Computed values

Compound  Symmetry  System  Method  Result  measured
Mg2Cd2SSeTe2  No. 25  (001) biaxial strain, ε = +1%  r²SCAN  maximum first-shell Mg–neighbour separation r_max 2.779 Å; ε⊥ (normal to the (001) plane) -1.481 %  -
LaAgHf2O6  No. 123  8 GPa  GGA-PBE  calculated min. direct gap 1.761 eV  -
tin monosulfide  -  atomically thin sheet  GGA-PBE  lowest optical phonon frequency at Γ (imaginary shown as negative) 50.68 cm^-1  -
tetragonal SrTiO3  I4/mcm  +2% uniaxial strain along [001], other dimensions held  GGA-PBEsol  calculated min. direct gap 1.965 eV  unstrained SrTiO3 (perovskite, I4/mcm): band gap = 3.26 eV (single crystal, 3 K, optical absorption)